{"compound": "Cd4Hg2Se5S", "space_group": "No. 156", "method": "GGA-PBEsol", "remark": "doubtful: the k-mesh, or the interpolation on it, may be too coarse", "Hill shear modulus [GPa]": 13.97, "polycrystalline Young's modulus (Hill) [GPa]": 38.54, "elastic modulus C11 [GPa]": 75.73, "elastic modulus C12 [GPa]": 45.54, "polycrystalline Poisson's ratio ν (Hill average)": 0.379, "longitudinal wave velocity of the polycrystalline aggregate [km/s]": 3.357}
{"compound": "Sn2SiGeO8", "space_group": "Pmmm", "method": "rigid-ion Morse (force field)", "Hill shear modulus [GPa]": 119.2, "polycrystalline Young's modulus (Hill) [GPa]": 308.7, "largest normal-mode wavenumber at the simulation cell's Brillouin-zone center [cm⁻¹]": 968.9, "polycrystalline Poisson's ratio ν (Hill average)": 0.295, "longitudinal wave velocity of the polycrystalline aggregate [km/s]": 8.138, "polycrystalline transverse sound velocity [km/s]": 4.388}
{"compound": "CdI2-type MgI2", "system": "nanosheet, 4L", "method": "PBE+D3(BJ)", "cleavage energy E_cl [J/m2]": 0.2}
{"compound": "ZrN", "space_group": "No. 164", "method": "GGA-PBEsol", "length of lattice vector a [Å]": 3.166, "lattice parameter c [Å]": 5.647}
{"compound": "Pt2Sn3", "space_group": "No. 194", "method": "GGA-PBEsol", "atomic volume [Å^3/atom]": 21, "experiment": "volume = 21.08 Å³/atom (diffraction)"}
{"compound": "beta-Mn2V2O7 (110)", "system": "15.3 Å thick", "method": "PBE+U", "electron affinity [eV]": 4.5, "experiment": "Mn2V2O7 (phase not stated): electron affinity = 3.9 eV (film, n-type, undoped, UPS and optical gap)"}
{"compound": "CdO", "space_group": "Fm-3m", "system": "F substituting for O, 1 in 16", "method": "GGA-PBE", "length of lattice vector a [Å]": 4.803, "average bond length at the dopant site (6 nearest neighbors) [Å]": 2.486, "atomic volume change ΔΩ/Ω_0 [%]": 1.298}
{"compound": "BiSbS3", "space_group": "No. 62", "system": "nanosheet, 1 layer thick", "method": "PBE+D3(BJ)", "average distance from each atom to its closest neighbor [Å]": 2.591, "thickness between the outermost atoms [Å]": 6.211, "length of lattice vector a [Å]": 3.912, "cell length b [Å]": 9.152}
{"compound": "B20 MnSi (001)", "system": "4.5 Å thick", "method": "DFT-LDA", "average DOS within approximately ±0.2 eV of the Fermi level [states/eV per atom]": 0.733, "spin polarization near the Fermi level [%]": -27.99, "maximum spin magnetic moment on a single atom [μB]": 2.541}
{"compound": "Ta4VC5", "space_group": "No. 71", "method": "GGA-PBE", "average DOS within approximately ±0.2 eV of the Fermi level [states/eV per atom]": 0.396}
{"compound": "AlGaAs2", "space_group": "P-4m2", "system": "(100) surface, 6.1 Å film", "method": "HSE06@PBE", "calculated E_g [eV]": 0.9}
{"compound": "GeSi5", "space_group": "No. 164", "system": "Cu_i⁰ center, 48-atom supercell", "method": "DFT-LDA", "remark": "doubtful: the moment doesn't fit the electron count, so bands are partly filled on this k-mesh", "net magnetic moment of the simulation cell (spin only) [μB]": 0.533, "maximum spin magnetic moment on a single atom [μB]": 0.079}